With DFT-r2SCAN, we obtain for orthorhombic GaCu$_3$Ca$_4$ in #26 a net spin moment of 0.00 μ_B/atom.
With DFT-r2SCAN, we obtain for CsBa2La18Cu32Au6 in R-3m a V/N of 23.3 Å^3/atom.
Calculations on orthorhombic Ga$_7$Rb$_2$Te in #64 with r2SCAN+rVV10 yield an enthalpy of formation of -0.34 eV per atom.
Calculations on trigonal IrNiSb$_2$ in #164 with DFT-r2SCAN yield a G of 57 GPa and a Young's modulus of 152 GPa.
With r2SCAN+rVV10, we obtain for the (010) face of orthorhombic SiS$_2$ a surface energy σ of 0.11 J m-2.
Calculations on the (311) face of cubic Tc$_6$Re$_8$W$_9$Ti$_9$ in #225 with DFT-PBEsol yield a surface energy σ of 3.59 J m-2.
With DFT-r2SCAN, we obtain for the (110) surface of HfNi5 in F-43m a surface energy σ of 2.43 J m-2.
Calculations on zircon-type VScO$_4$ with DFT-r2SCAN yield a theoretical energy gap of 3.01 eV. Experiment gives VScO4 (I41/amd) an optical gap of 3.49 eV (77 K, lowest band of the luminescence excitation spectrum).
Calculations on monoclinic Ba$_3$PdV$_4$P$_8$O$_{32}$ in #12 with r2SCAN+U yield a density of 3.94 g/cm3 and an E$_{compound}$ − E$_{competing}$ phases of 38 meV/atom.
With DD-r2SCANH with spin-orbit coupling, we obtain for Rb2TiO3 in Cmcm a theoretical energy gap of 6.87 eV.
With DFT-r2SCAN, we obtain for tetragonal Fe$_4$CoSe$_4$ in #87 an enthalpy of formation of -0.30 eV per atom.
Calculations on cubic BiLiSe$_2$ in #227 with r2SCAN+rVV10 yield a V/N of 24.0 Å^3/atom.
Calculations on a neutral Zr vacancy in Zr6Co5Bi6 in P-4m2 (Zr-rich) with DFT-r2SCAN yield a defect formation enthalpy ΔH$_f$ of 0.63 eV.
Calculations on orthorhombic Ta$_{28}$O$_{33}$ in #65 with DFT-r2SCAN yield an elongation of the equilibrium crystal shape of 1.13, a flatness of the Wulff polyhedron of 2.38, a percentage of total facet area from the dominant form in the equilibrium morphology of 54 %, an average surface energy of the equilibrium crystal shape of 1.15 J m-2, an E$_{form}$ (5 nm NP) of -2.186 eV per atom and a sphericity (Wulff construction) of 0.75.
With DFT-r2SCAN, we obtain for Ba2Cu3O6 in P42212 a V/N of 15.4 Å^3/atom.
With DFT-PBEsol, we obtain for cubic W$_3$TaCsO$_{12}$ in #198 (remark: with most of the surface rearranged) an average surface energy of the equilibrium crystal shape of 0.61 J m-2, a percentage of total facet area from the dominant form in the equilibrium morphology of 61 %, a flatness of the Wulff polyhedron of 1, an elongation of the equilibrium crystal shape of 1, a sphericity (Wulff construction) of 0.89 and an E$_{form}$ (5 nm NP) of -2.321 eV per atom.
With DFT-r2SCAN, we obtain for triclinic In$_{31}$GdO$_{48}$ in #1 (remark: the magnetic order is undecided) a maximum on-site magnetic moment of 6.82 μB, a magnetization of 0.08 T and an energy of the lowest non-ferromagnetic order relative to the ferromagnetic state of 0.0 meV per magnetic atom.
Calculations on tetragonal ordered Sn$_{0.125}$Ge$_{0.75}$Si$_{0.125}$ in #121 with HSEsol yield an enthalpy of formation of 0.03 eV per atom.
With DFT-HSE06, we obtain for tetragonal Sn$_3$InNi$_4$TaHf$_3$ in #115 a theoretical E$_g$ (direct) of 0.44 eV and a theoretical E$_g$ (with SOC) of 0.34 eV.
With DFT-r2SCAN, we obtain for rhombohedral Al$_8$Hf$_3$Sc in #160 an enthalpy of formation of -0.51 eV per atom.
Calculations on tetragonal SnCaRb$_2$O$_4$ in #82 with r2SCAN+rVV10 yield a V/N of 19.9 Å^3/atom.
With DFT-r2SCAN, we obtain for monoclinic Zn$_2$K$_4$OS$_3$ in #8 a V/N of 23.7 Å^3/atom.
With DFT-r2SCAN, we obtain for orthorhombic AlMn$_3$B$_4$ in #47 a density of 5.47 g/cm3, a cohesive energy of 5.14 eV per atom and a DOS at E$_F$ of 0.309 per eV per atom.
Calculations on interstitial H in MgGeO3 in Pnma with the study of a defect in DD-RSH-CAM (on r2SCAN+rVV10's structures) yield a DD-RSH-CAM donor ionization energy of interstitial hydrogen (level below E$_C$) of 0.89 eV, a defect acceptor level above the VBM (DD-RSH-CAM) of 5.81 eV and a deepest defect level from the nearest band edge (DD-RSH-CAM) of 0.89 eV.
Calculations on rhombohedral Zn in #166 with r2SCAN+rVV10 yield a V/N of 14.2 Å^3/atom. Experiment gives Zn (P63/mmc) a volume of 15.21 Å³/atom (diffraction).
Calculations on SnSO4 in Pnma (compare: mixture) with DFT (LDA) yield a LDA-calculated energy gap of 3.77 eV.
Calculations on the (101) face of triclinic ordered Ba$_{4.5}$Ca$_{1.5}$La$_2$Fe$_4$O$_{15}$ in #1 with r2SCAN+U yield a surface energy σ of 1.03 J m-2.
Calculations on PrAlO3 in Pm-3m with DFT-r2SCAN yield a V/N of 10.7 Å^3/atom. In the lab, PrAlO3 (R-3c) shows a volume of 10.78 Å³/atom (diffraction).
With DFT-HSE06, we obtain for trigonal BAs$_3$N in #147 a theoretical energy gap of 0.00 eV.
With optB86b-vdW, we obtain for trigonal ZrSe$_2$ in #165 an interlayer sliding barrier of 0.25 meV Å⁻² and a sliding barrier ΔE$_{slide}$ (larger value if there are two inequivalent gaps) of 0.25 meV Å⁻².
With r2SCAN+rVV10, we obtain for orthorhombic AgMoO$_6$As in #33 a density of 5.33 g/cm3, an E$_{compound}$ − E$_{competing}$ phases of 9 meV/atom and a cohesive energy of 4.76 eV per atom.
Calculations on wurtzite-stannite SnHgAg$_2$Se$_4$ with DFT-HSE06 yield a theoretical energy gap of 0.43 eV.